DFT results

1. MgMnSnS4 (magnesium manganese tin sulfide) (space group Imma): hybrid DFT (HSE06) theoretical band gap 0.6 eV
2. C7H12Cl6N6O6 (space group C2): hybrid DFT (HSE06) theoretical band gap 5.5 eV
3. C13H16N4O7 (space group P-1): r²SCAN+rVV10 theoretical band gap 3.4 eV
4. scheelite-type EuNbO4: DFT (r2SCAN) theoretical band gap 0.7 eV [experiment: EuNbO4 (monoclinic fergusonite, C2/c): band gap = 4.73 eV (powder, UV-vis diffuse reflectance)]
5. Sr2Ag2BiAs (strontium silver bismuth arsenide) (space group P-6m2): hybrid DFT (HSE06) theoretical band gap 0.0 eV
6. Al2S3 (aluminum sulfide) (space group Cc): hybrid DFT (HSE06) theoretical band gap 4.0 eV [experiment: Al2S3 (α, P61): band gap = 4.1 eV (300 K)]
7. Na3Tl3PuBr8 (space group R-3m): hybrid DFT (HSE06) theoretical band gap 0.5 eV
8. Cs2CaPaSe4 (space group P2/m): hybrid DFT (HSE06) theoretical band gap 2.1 eV